DFT results

Crystal, Symmetry, Case, observed, Theory, Remark, Result
CaF2, Fm-3m, +2.25% shear strain between [110] and [001], "unstrained CaF2 (fluorite, Fm-3m): highest zone-centre phonon = 323 cm⁻¹ (single crystal, 300 K, Raman spectroscopy)", HSE06, without LO-TO splitting, highest zone-center phonon frequency 321 cm-1
SnGe5C2, #35, at 8 GPa, -, PBEsol, -, longest distance from Ge to its first shell of neighbours 2.564 Å; change in volume -8.454 %